First-principles data

formula & symmetry & system & experiment & theory & remark & result \\
\hline
Bi$_2$Te$_2$Se & R$\bar{3}$m & 2D sheet, 2 ML & Bi2Te2Se (R-3m): band gap 0.3 eV (n-type) & r2SCAN+D3(BJ) & - & computed band gap 0.70 eV \\
monoclinic ZrO2 & P21/c & (010) surface, 5.2 Å film & bulk ZrO2 (P21/c): band gap 5.3 eV & HSE06@PBE & - & computed band gap 3.65 eV \\
gamma titanium monoaluminide & - & point defect Zr$_\text{Ti}$, doped with 25% zirconium & - & r2SCAN & - & density of states within about 0.4 eV of the Fermi level 0.776 states/eV per atom \\
beta-gallium sesquioxide(100) surface & - & d$_{slab}$ = 11.9 Å & bulk Ga2O3 (β, C2/m): smallest direct gap 4.9 eV (ARPES) & PBE0@PBE & - & computed smallest direct gap 4.728 eV \\
Zr$_4$CN$_3$(010) surface & C2/m & d$_{slab}$ = 6.4 Å & - & r2SCAN & - & work function 3.64 eV \\
InSbTeSe$_2$ & - & 2D sheet & - & vdW-DF-cx & doubtful: it includes the strain energy of another functional's geometry & energy of mixing from InSbTe3 and InSbSe3 as such sheets 25.03 meV/atom \\
TaSTe & I$\bar{4}$m2 & neutral point defect V$_\text{Te}$, 24-site supercell, all Δμ = 0 relative to the elemental phases & - & AM05 & doubtful: it includes the strain energy of another functional's geometry & formation energy 1.42 eV \\
anosovite-type tritantalum pentanitride & - & - & formation enthalpy -849.8 kJ/mol (powder, high-temperature oxide melt drop solution calorimetry) & PBEsol & - & formation energy -1.17 eV per atom \\
calcium bismuth oxide Ca$_4$Bi$_2$O & I4/mmm & - & - & r2SCAN & - & volume 26.6 Å³ per atom \\
CsCl-type caesium bromide(110) surface & - & d$_{slab}$ = 9.0 Å & CsBr (Pm-3m): ionisation energy 7.29 eV (photoelectric threshold) & r2SCAN+D3(BJ) & - & ionization energy 5.43 eV \\
In$_2$AsSb(11$\bar{2}$0) surface & P3m1 & d$_{slab}$ = 6.8 Å & - & revPBE+D3(BJ) & doubtful: it includes the strain energy of another functional's geometry & surface energy 0.59 J/m² \\
copper aluminium ditelluride(11$\bar{2}$0) surface & R$\bar{3}$m & d$_{slab}$ = 4.0 Å & - & PBEsol & - & electron affinity 3.34 eV \\